We ran r2SCAN+D3(BJ) on SiBiSe3 (R-3) (remark: doubtful: two programs disagree under rev-vdW-DF2) and found that its mh* (harmonic average over directions) is 0.503 mₑ. We ran DFT (r2SCAN) on Sc4O3 (I4/mmm) (on the lattice of Y4O3) and found that its density of states within about 0.2 eV of the Fermi energy is 0.793 states/eV per atom. We ran DFT (LDA) on AlW4 (I4/m) and found that its density of states within about 0.2 eV of the Fermi energy is 0.495 states/eV per atom. When Mg4Ge3Se5Te2 (R3m) is calculated with SevenNet-l3i5 (machine-learned potential), the enthalpy of formation is -0.66 eV/atom. When NaAg2LaP2 (P-3m1) is calculated with PET-OMAD-S (machine-learned potential), the atomic volume is 20.6 Å³/atom. We ran DFT (r2SCAN) on Bi (Pnma) (remark: doubtful) and found that its atomic volume is 34.5 Å³/atom. In experiments on Bi (R-3m), the volume is 35.39 Å³/atom (diffraction). When AgSmSe2 (R-3m) is calculated with PET-OMat-S (machine-learned potential), the lowest Γ-point phonon frequency excluding acoustic modes (imaginary reported as negative) is 28.15 cm^-1. When FeZr2Ga2 (P4/mbm) is calculated with MS-PBEl, the atomic volume is 17.5 Å³/atom. We ran r2SCAN+rVV10 on Nb2MoSe4Te2 (P3m1) and found that its enthalpy of formation is -0.75 eV/atom. When IrPt3Cu2Al3 (Pmm2) is calculated with vdW-DF (remark: doubtful: it includes the strain energy of another functional's geometry), the enthalpy of formation is -0.23 eV/atom. We ran DFT (r2SCAN) on MgGa2SiN4 (Pmm2) and found that its Hill shear modulus is 104.6 GPa, its E_Hill is 263.4 GPa, its Poisson's ratio (Hill) is 0.260, its polycrystalline longitudinal sound velocity is 8.329 km/s and its speed of sound (shear waves, polycrystal) is 4.744 km/s. We ran DFT (LDA) on Li3ClI2 (Imm2) and found that its mh* (harmonic average over directions) is 1.055 mₑ. We ran MS1 on Au2NiIn (I4/mmm) and found that its enthalpy of formation is -0.08 eV/atom. When C3H6N8 (P-1) is calculated with HISS, the electron effective mass is 3.59 mₑ. When Mn8Sn (I4/mmm) (uniaxially strained by +2% along [001], zero transverse strain) is calculated with PET-OMat-S (machine-learned potential), the E_strain is 3.566 meV per atom and the uniaxial stress (+ tensile, − compressive) is 4.534 GPa. When La2Rh2PdSn3 (Amm2) (+2% equibiaxial strain in (001)) is calculated with SevenNet-l3i5 (machine-learned potential), the E_strain is 2.651 meV per atom and the average of the two in-plane principal stresses (tension taken as positive) is 0.846 GPa. When Ruddlesden-Popper Ba2ZrO4 (uniaxial strain ∥ [001]: +2%) is calculated with DFT (LDA), the theoretical band gap is 3.16 eV. We ran DFT-PBEsol on LiPd2Zn (Fm-3m) and found that its atomic volume is 13.1 Å³/atom. When Ta2TiSiC4 (P3m1) (P3m1 ordered phase, 30% dissimilar pairs) is calculated with MACE-MPA-0 (machine-learned potential), the Debye temperature ΘD from the average sound velocity is 399.0 K. We ran PET-OMAD-S (machine-learned potential) on Mg2Zn3S4Te (R3m) and found that its bulk modulus B0 is 59 GPa. When TiMoTaC3 (P3m1) is calculated with DFT (r2SCAN), the enthalpy of formation is -0.60 eV/atom. When CoPt3GeSi3 (Pm) is calculated with MACE-MPA-0 (machine-learned potential), the atomic volume is 14.8 Å³/atom. We ran PET-OMat-S (machine-learned potential) on Mo3C (Pnma) and found that its bulk modulus B0 is 278 GPa. When HgCr2O4 (I41/amd) (-2% equibiaxial strain in (100)) is calculated with evGW0@r2SCAN, the theoretical band gap is 1.84 eV.